{"formula": "ZrNbGa", "sg": "I4/mmm", "case": "(100) face, 9.6 Å film", "xc": "HSE06", "work function φ [eV]": 3.69}
{"formula": "NiAs-type IrSn", "case": "(010) face, 10.3 Å film", "xc": "SOGGA", "work function φ [eV]": 4.40}
{"formula": "Mg5Pt6In", "sg": "Immm", "case": "(001) face, 18.8 Å film", "xc": "PBEsol", "electronic DOS in a window of about ±0.2 eV centered on the Fermi energy [states/eV per atom]": 0.315}
{"formula": "In3As2Sb", "sg": "Cmc21", "xc": "PBEsol", "remark": "without LO-TO splitting", "ω_max(Γ) [cm⁻¹]": 216}
{"formula": "ScNi4As2", "sg": "P42/mnm", "case": "(001) face, 9.3 Å film", "xc": "PBEsol", "electronic DOS in a window of about ±0.2 eV centered on the Fermi energy [states/eV per atom]": 0.820}
{"formula": "lithium iodate (LiIO3)", "sg": "P3", "case": "Co_{Li} center, 1 in 6", "xc": "HSEsol", "calculated largest energy gap near the Fermi level [eV]": 2.268, "calculated HOMO-LUMO gap [eV]": 1.124, "total spin magnetic moment of the cell [Bohr magnetons]": 2, "maximum spin magnetic moment on a single atom [Bohr magnetons]": 1.934, "lab value": "undoped LiIO3 (P63): band gap 4.0 eV (room-temperature experimental gap)"}
{"formula": "RhPt3", "sg": "I4/mmm", "case": "Fe substituting for Rh, 1 in 8", "xc": "PBEsol", "energy of substitution [eV]": -0.71}
{"formula": "Ta2WMn", "sg": "Pmma", "xc": "MACE-MPA-0 (machine-learned potential)", "bulk modulus [GPa]": 291}